| formula | symmetry | case | method | remark | result | measured |
|---|---|---|---|---|---|---|
| ZnSiBi2 | R3m | - | DFT-PBE | - | formation energy from the elements 0.25 eV/atom | - |
| In3As2Sb | P1 | +2.25% biaxial (010) strain at constant perpendicular cell length | DFT (LDA) | - | strain energy 11.57 meV/atom; average in-plane normal stress (+ tensile, − compressive) 2.633 GPa | - |
| La2CdGe | Amm2 | - | DFT-PBE | - | formation energy from the elements -0.55 eV/atom | - |
| ScYAl2O6 | P-3m1 | -2% biaxial strain parallel to (0001) | DFT-PBE | - | cell volume per atom 11.1 Å³/atom | - |
| AgCuO | Cmme | - | DFT-PBEsol | - | lattice parameter a 5.932 Å; unit-cell edge length b 7.559 Å; c 3.916 Å; ρ 7.088 g/cm³; ⟨d_NN⟩ 1.907 Å | - |
| beta-moly disilicide | P6222 | - | DFT-PBEsol | - | cell volume per atom 13.3 Å³/atom | MoSi2 (I4/mmm): volume = 13.42 Å³/atom (diffraction) |
| ZnS | P63/mmc | - | DFT-PBEsol | - | computed direct gap E_g,dir 1.423 eV | ZnS (β, F-43m): band gap = 3.66 eV |
| ordered TiGa0.5Al0.5 | Cmmm | +1.5% biaxial strain parallel to (100) | DFT (LDA) | - | electronic density of states near the Fermi level (within about 0.2 eV) 0.855 states/eV per atom; mean magnitude of the group velocity on the Fermi surface 3.145 10⁵ m/s | - |
| ZrNb2MoN4 | P2/m | - | DFT-PBEsol | - | shortest N–X distance (X in the first shell) 2.169 Å; maximum distance from N to its first-shell neighbors 2.271 Å | - |
| wurtzite InN | P63mc | +1% biaxial strain in the (0001) plane | GFN1-xTB (tight binding) | - | min. optical phonon freq. at Γ (imag. as negative) 67.58 cm-1 | - |
| ScAl3O6 | P-3m1 | - | DFT-PBE | - | cell volume per atom 10.0 Å³/atom | - |
| ordered Hf0.5Zr0.5O2 | P-4m2 | uniaxially strained by +0.8% along [110] | GW (G0W0 from PBE) | - | computed E_gap 5.81 eV | - |
| NiAs-type magnesium selenide | P63/mmc | - | HSE06@PBE | - | computed direct gap E_g,dir 3.388 eV | MgSe (zincblende, F-43m): band gap = 4.0 eV |
| GaAl2As3 | P3m1 | +1.5% biaxial strain parallel to (0001) | HSE06@PBE | - | computed direct gap E_g,dir 1.548 eV | - |
| ordered Mg0.75Zn0.25Se | P-6m2 | - | PW91 | - | cell volume per atom 24.6 Å³/atom | - |
| CoCu5Sn6 | R-3 | -3% biaxial strain in the (0001) plane | DFT-PBE | - | lattice strain perpendicular to the (0001) planes 2.656 % | - |
| ordered ZnS0.25Se0.5Te0.25 | Pmm2 | uniaxially strained by -2% along [100] | GLLB-SC | - | average electron effective mass 0.14 m₀ | - |
| W4N3 | I4/mmm | - | DFT-PBEsol | - | formation energy from the elements -0.10 eV/atom | - |
| Pt3NiGe2Si2 | Pm | - | PET-OMat-S (machine-learned potential) | - | K_0 141 GPa | - |
| VNF | Cmmm | - | DFT-PBEsol | not the ground state | net magnetization 0.33 μB/atom | - |
| Hf2Ag | I4/mmm | +3% biaxial strain parallel to (001) | DFT (LDA) | doubtful: differences from other cells or methods may come from unequal k-meshes, smearings or other settings; without LO-TO splitting | highest optical phonon frequency at Γ 162 cm-1 | - |
| ordered In0.5Al0.5P0.5As0.5 | Pmm2 | under 0.5 GPa | PET-OMAD-S (machine-learned potential) | - | cell volume per atom 23.9 Å³/atom | - |
| InB5N6 | P3m1 | - | PBE+D3(BJ) | - | computed E_gap 0.00 eV | - |
| ThCr2Si2-type LaCo2P2 | - | - | WC | - | electronic density of states near the Fermi level (within about 0.2 eV) 0.729 states/eV per atom; spin polarization ratio near the Fermi energy 34.51 %; maximum atom-resolved spin moment 0.423 μ_B | ordered moment = 0.44 μB (tetragonal ThCr2Si2-type, for Co, neutron powder diffraction) |